Computed values

PBEsol gives CaMgS2 [P4/mmm] a volume of 20.1 Å³ per atom.
HSE06@PBE gives CuAu-ordered Ga0.5Al0.5N [P-4m2] a theoretical smallest direct gap of 4.167 eV.
r²SCAN gives B2 YZn (uniaxial [001] strain of -3%) a lowest optical phonon at the zone centre (negative if imaginary) of 149.9 cm⁻¹.
HSE06@PBE predicts that rutile ZnF2 [P42/mnm] has a theoretical band gap of 6.08 eV. As measured, it has a band gap of 7.0 eV.
r2SCAN+rVV10 predicts that rhombohedral KNbO3 [R3m] (P = 6 GPa) has an electron effective mass of 0.56 electron masses.
PBEsol gives B1 NaCl an electron effective mass of 0.39 electron masses.
HSE06@PBE predicts that CaSr2Bi2 [P-3m1] has a theoretical smallest direct gap of 0.647 eV.
HSE06 gives BeSTe4 [I-4] a theoretical band gap of 0.00 eV.
PBE+D3 predicts that ordered Na0.75Li0.25I [Pm-3m] has a volume of 31.4 Å³ per atom.
GFN1-xTB (tight binding) gives zincblende AlAs [F-43m] (uniaxial [111] strain of -3%) a volume of 21.4 Å³ per atom. In the lab, unstrained AlAs (F-43m) shows a volume of 22.67 Å³/atom (diffraction).
vdW-DF-cx gives D022 TiAl3 a density of states within about 0.2 eV of the Fermi level of 0.430 states/eV per atom and a mean Fermi velocity of 4.730 10⁵ m/s.
rev-vdW-DF2 predicts that body-centered cubic Li has a theoretical band gap of 0.00 eV. As measured, it has a band gap of 0 eV (bcc, a metal, no gap).
rev-vdW-DF2 gives AlCu [P4/nmm] a density of states within about 0.2 eV of the Fermi level of 0.259 states/eV per atom and a mean Fermi velocity of 9.160 10⁵ m/s.
PBEsol predicts that SnCu2Sb [P-6m2] has a volume of 18.6 Å³ per atom.
PET-OMAD-S (machine-learned potential) predicts that α-Mg3Bi2 [P-3m1] (remark: without LO-TO splitting) has a highest zone-center phonon of 223 cm⁻¹.
PBEsol predicts that ordered Ge0.375Si0.625 [P-4m2] (remark: without LO-TO splitting) has a highest zone-center phonon of 475 cm⁻¹.